{"formula": "Sr3HfTi2O9", "sg": "P4/mmm", "case": "-1% biaxial strain in the (100) plane", "xc": "DFT-PBEsol", "volume [Å³/atom]": 12.3}
{"formula": "cubic In2 Ir1 Mn1", "sg": "Fm-3m", "case": "at 3 GPa", "xc": "TPSS", "remark": "doubtful", "density of states within about 0.2 eV of the Fermi level [states/eV per atom]": 0.535, "spin polarisation near the Fermi level [%]": -29.24}
{"formula": "orthorhombic Ba3 O9 Ti2 Zr1", "sg": "Amm2", "xc": "WC", "electron effective mass [m_e]": 0.79}
{"formula": "monoclinic Ni1 Pt1 Ru2", "sg": "P2/m", "case": "at 3 GPa", "xc": "DFT-PBEsol", "density of states within about 0.2 eV of the Fermi level [states/eV per atom]": 1.526, "mean Fermi velocity [10⁵ m/s]": 3.030}
{"formula": "trigonal Ge11 Pb5", "sg": "P3m1", "xc": "PET-OMat-S (machine-learned potential)", "remark": "without LO-TO splitting", "highest zone-center phonon [cm-1]": 229}
{"formula": "Ag3In", "sg": "P-3m1", "xc": "vdW-DF", "density of states within about 0.2 eV of the Fermi level [states/eV per atom]": 0.330, "mean Fermi velocity [10⁵ m/s]": 11.40}
{"formula": "Zr2N2S", "sg": "P63/mmc", "experiment": "Zr2N2S (P63/mmc): optical gap 2.9 eV (film, nanostructure, 99 nm, ellipsometry)", "xc": "hybrid DFT (HSE06)", "calculated band gap [eV]": 1.45}
{"formula": "CuPt-ordered GaAlAs2", "sg": "R3m", "case": "+2.4% biaxial strain in the (0001) plane", "xc": "SCAN", "volume [Å³/atom]": 23.7}